First-principles data

| compound | symmetry | case | theory | remark | result | observed |
|---|---|---|---|---|---|---|
| Ge | Ia-3, No. 206 | - | DFT-PBE | - | V/N 22 A^3/atom | Ge (Fd-3m): volume = 22.63 Å³/atom (diffraction) |
| tetragonal BaTiO3 | P4mm | +2.4% biaxial strain in the (110) plane, other dimensions held | hybrid DFT (HSE06) | - | calculated bandgap 3.2 eV | unstrained BaTiO3 (P4mm): band gap = 3.1 eV (single crystal) |
| V$_4$Ag$_5$ | I4/mmm, No. 139 | - | DFT-PBEsol | - | V/N 15 A^3/atom | - |
| CsCl-type RbBr | - | +0.75% uniaxial strain along [110] | DFT-PBE | doubtful | direction-averaged hole mass m$_h$ (harmonic mean) 1.298 mₑ | - |
| ordered Hf$_{0.5}$Zr$_{0.5}$N | P-6m2, No. 187 | -1.6% biaxial strain in the (0001) plane | DFT (LDA) | - | lattice parameter a 3.072 angstrom; lattice constant c 5.427 angstrom; ρ$_{calc}$ 11.15 g/cc; average distance from each atom to its closest neighbor 2.227 angstrom; minimum first-shell coordination distance d$_{min}$ of Zr 2.246 angstrom; maximum first-shell bond length around zirconium 2.246 angstrom | - |
| Ga$_3$As$_2$Sb | P3m1, No. 156 | +2.25% shear strain between [11-20] and [1-100] | DFT-PBE | - | calculated bandgap 0.0 eV | - |
| CuScF4 | R-3m | - | DFT-PBE | doubtful | direction-averaged hole mass m$_h$ (harmonic mean) 6.019 mₑ | - |
| white tin (Sn) | - | - | DFT (r2SCAN) | - | V/N 28 A^3/atom | volume = 27.06 Å³/atom (298 K, diffraction) |
| Ga2Al3Sb5 | Cm | - | PET-OMat-S (machine-learned potential) | - | V/N 30 A^3/atom | - |
| HfPb | Pm-3m, No. 221 | - | DFT-PBE | - | density of states within about 0.2 eV of the Fermi energy 1.292 states/eV per atom; average v$_F$ 3.277 10⁵ m/s | - |
| Sr$_2$PbTiO$_6$ | P4/mmm, No. 123 | - | DFT-PBEsol | - | G$_{Hill}$ 82.20 GPa; aggregate Young's modulus Y (VRH) 208.9 GPa; energy relative to the P4mm phase 12.64 meV/atom | - |
| stumpflite (PtSb) | - | +2% biaxial strain in the (0001) plane | DFT (LDA) | - | density of states within about 0.2 eV of the Fermi energy 0.463 states/eV per atom; average v$_F$ 7.856 10⁵ m/s | - |
| ScPd | Pm-3m, No. 221 | - | MACE-MPA-0 (machine-learned potential) | - | G$_{Hill}$ 33.28 GPa; aggregate Young's modulus Y (VRH) 89.83 GPa; C$_{11}$ 132.6 GPa; C$_{12}$ 82.94 GPa; C$_{44}$ 40.49 GPa; Voigt-Reuss-Hill Poisson ratio ν$_{VRH}$ 0.349 | - |
| hexagonal CdSe | - | - | PBE+D3(BJ) | - | V/N 29 A^3/atom | volume = 28.05 Å³/atom (diffraction) |
| NbMo$_3$S$_7$Se | Pm, No. 6 | -3% biaxial strain in the (001) plane | r2SCAN+rVV10 | - | density of states within about 0.4 eV of the Fermi energy 0.307 states/eV per atom | - |
| ZrTe2 | - | sheet, +1% uniaxial strain along a shortest lattice vector | MS2 | - | vacuum work function 5.0 eV | - |
| cubic perovskite PbSnO$_3$ | Pm-3m, No. 221 | - | PBE+rVV10L | - | V/N 14 A^3/atom | PbSnO3 (Fd-3m): volume = 15.39 Å³/atom (diffraction) |
| SrCo$_2$ | Fd-3m, No. 227 | - | DFT (LDA) | - | enthalpy of formation 0.4 eV/atom | - |
| Co$_6$HfZr$_2$Si$_6$ | C2/m, No. 12 | -1.6% biaxial strain in the (001) plane | DFT (r2SCAN) | - | maximum first-shell bond length around zirconium 3.052 angstrom; strain perpendicular to the (001) plane 1.013 % | - |
| TiNi2In | Fm-3m | +1.5% biaxial strain in the (001) plane | MACE-MPA-0 (machine-learned potential) | - | strain energy per atom 1.890 meV/atom; mean biaxial stress (tension positive) 1.472 GPa | - |
| Zn$_2$SnGeO$_6$ | R3, No. 146 | - | DFT-PBEsol | - | G$_{Hill}$ 88.85 GPa; aggregate Young's modulus Y (VRH) 232.1 GPa; C$_{11}$ 352.8 GPa; C$_{12}$ 160.7 GPa; C$_{13}$ 126.8 GPa | - |
| Rh2Pt | R32 | - | DFT-PBEsol | - | density of states within about 0.2 eV of the Fermi energy 1.974 states/eV per atom | - |
| MoReSe$_4$ | P-6m2, No. 187 | - | vdW-DF | - | net magnetization 0.1 μB per atom | - |
| CaZn2 | Imma | at 1 GPa | DFT (LDA) | - | density of states within about 0.2 eV of the Fermi energy 0.491 states/eV per atom | - |